Simulation summary

lonsdaleite (C) (P6₃/mmc)
functional: revPBE+D3(BJ)
mean atomic volume: 6 Å³ per atom
experimental value: volume 5.56 Å³/atom (diffraction)

WMoO₆ (P4mm), -2% biaxial strain in the (001) plane
functional: DFT (PBEsol)
mean atomic volume: 14 Å³ per atom

YGaAl₂N₄ (Pm), on the lattice of InGaAl2N4
functional: DFT (r2SCAN)
remark: without LO-TO splitting
maximum zone-center phonon frequency (no LO-TO splitting): 791 cm⁻¹

ZnPb₃O₄ (I4mm)
functional: PBE+D3(BJ)
remark: doubtful
lattice parameter c: 9.437 angstrom

IrCoAgAl (F4̄3m)
functional: DFT (PBE)
net magnetization: 0.3 μ_B/atom

RuO₂ (P4₂/mnm), -2.4% biaxial strain in the (001) plane
functional: DFT (r2SCAN)
average DOS within approximately ±0.2 eV of the Fermi level: 0.435 states/eV per atom
E_strain: 18.16 meV atom⁻¹
average in-plane stress (tensile positive): -11.92 GPa

Pb₂ZnSSe₂ (I4̄m2), on the lattice of Cd2ZnSSe2
functional: DFT (r2SCAN)
remark: without LO-TO splitting
maximum zone-center phonon frequency (no LO-TO splitting): 296 cm⁻¹

CsCl-type HfRu
functional: DFT (PBE)
average DOS within approximately ±0.2 eV of the Fermi level: 0.231 states/eV per atom
mean Fermi velocity ⟨v_F⟩: 6.962 10⁵ m/s

BaZr₃ (Fm3̄m)
functional: PBE+SOC
mean atomic volume: 27 Å³ per atom

In₃GaAlSb₅ (Cm), +1.5% uniaxial strain along [100]
functional: DFT (PBE)
mean atomic volume: 34 Å³ per atom

Ta2NbRu3 (P4/mmm)
functional: MACE-MPA-0 (machine-learned potential)
remark: without LO-TO splitting
maximum zone-center phonon frequency (no LO-TO splitting): 161 cm⁻¹

Al8Te2Se3S3 (Cm), -0.75% biaxial strain in the (100) plane
functional: rev-vdW-DF2
electron effective mass m*: 0.46 m₀